Calculated properties

palladium boride (Pd2B) (Pnnm, #58), Cd_Pd, 1/16 substitution / mBEEF / ΔE_sub 1.49 eV
rhombohedral UCaO4, V_Ca (q = 0), 24 atoms per supercell / optB86b-vdW+U / total spin magnetic moment of the cell 2 μB / highest spin moment of any atom 0.239 μB
Zr-Ag-Al compound ZrAgAl (Cmcm, #63), (0 0 1) surface, 10.8-Å-thick slab / r2SCAN / computed energy band gap 0.00 eV
YScInN3 (P2/m), neutral Y vacancy, 24-atom cell / LDA (remark: doubtful: the moment doesn't fit the electron count, so bands are partly filled on this k-mesh) / total spin magnetic moment of the cell 1.195 μB / highest spin moment of any atom 0.316 μB
nickel aluminum germanide (NiAlGe) (F-43m, #216), Zn_Ni, 1/8 substitution / HSE12s / density of states N(E) averaged over approximately EF ± 0.4 eV 0.225 states/eV per atom
platinum tin vanadium selenide (PtSn2V2Se10) (Cm, #8) / MACE-MPA-0 (machine-learned potential) (remark: doubtful: it includes the strain energy of another functional's geometry) / formation energy per atom -0.42 eV per atom
platinum oxide (Pt3O4) (Pm-3n, #223), (1 1 1) surface, 8.1-Å-thick slab / r2SCAN / work function 5.54 eV
Mg2CdZn2Se5 (I-4m2) / PBEsol / V/N 24.9 A^3/atom
InAl3B2P6 (P1, #1), V_P (q = 0) (site 1 of 6), 24 atoms per supercell / r2SCAN / displacement d_max of the most displaced host atom 0.518 Å
bismuth indium nickel oxide (BiInNi2O6) (R3, #146) / rVV10 / density of states N(E) averaged over approximately EF ± 0.4 eV 0.446 states/eV per atom
CsNaLaRuO6 (F-43m) / PBEsol / computed energy band gap 0.00 eV
barium calcium antimonide (BaCaSb) (P4/nmm, #129), V_Sb (q = 0), supercell size: 24 atoms, reference: pure elements / rMS-RPBEl (remark: doubtful: it includes the strain energy of another functional's geometry) / defect formation enthalpy ΔHf 3.26 eV
cesium scandium cobalt bromide (Cs2ScCoBr6) (P-3m1, #164) / B3LYP / computed largest energy gap near the Fermi level 2.517 eV / computed energy gap between occupied and unoccupied states 2.517 eV / highest spin moment of any atom 1.928 μB
La2Pt2In (P4/mbm) / r2SCAN / density of states N(E) averaged over approximately EF ± 0.4 eV 0.598 states/eV per atom
In-Bi compound InBi (P4/nmm, #129), (1 0 1) surface, 3.5-Å-thick slab / vdW-DF3-opt1 (remark: doubtful: it includes the strain energy of another functional's geometry) / surface energy per unit area 0.50 J/m^2
scandium chloride (ScCl) (R-3m, #166), freestanding sheet, 1L / HSE06+D3(BJ) / computed energy band gap 0.00 eV
yttrium gold silicide (YAuSi) (P-6m2, #187) / PBEsol (remark: doubtful: it relaxed to a cell whose proportions differ from the given one's by over 8%) / V/N 19.8 A^3/atom; vs experiment: YAuSi (P63mc): volume = 20.03 Å³/atom (diffraction)
tantalum oxide (TaO2) (P2_1/c, #14), (0 1 0) surface, 4.8-Å-thick slab / r2SCAN / E_vac − E_CBM 4.22 eV
yttrium ruthenium zinc carbide (YRu2Zn2C) (P4/mmm, #123) / r²SCAN+D3(BJ)-ATM+SOC / density of states N(E) averaged over approximately EF ± 0.4 eV 0.442 states/eV per atom
Pt2Se3Te (P2/m, #10), V_Te (q = 0), supercell size: 24 atoms, reference: pure elements / PET-OMat-S (machine-learned potential) (remark: doubtful: it includes the strain energy of another functional's geometry) / defect formation enthalpy ΔHf 1.60 eV
Sn2S3Se (P3m1, #156), Bi_Se (site 2 of 2), x_Bi = 16.7% / r²SCAN+D3(BJ) / unit cell dimension a 3.695 Å / c 24.57 Å / avg. dopant–NN distance (3 neighbors) 2.928 Å / lattice volume change on a per-atom basis 1.653 %
scandium hafnium telluride (ScHfTe4) (P2/m, #10) / r²SCAN+D3(BJ) / unit cell dimension a 6.617 Å / b-axis length 3.975 Å / c 6.910 Å / density 6.705 g cm⁻³ / average nearest-neighbour interatomic distance 2.870 Å / lattice parameter β (conventional cell) 90.00 °
hafnium zirconium titanium sulfide (Hf2ZrTi2S10) (P-3m1, #164), V_S (q = 0) (site 3 of 5), 45 atoms per supercell / r²SCAN+D3(BJ) (remark: doubtful) / computed largest energy gap near the Fermi level 0.450 eV
copper cadmium aluminum sulfide (CuCdAlS3) (Cm, #8), Al_Cu (q = 0), 36 atoms per supercell / optPBE-vdW / computed largest energy gap near the Fermi level 0.718 eV / computed energy gap between occupied and unoccupied states 0.000 eV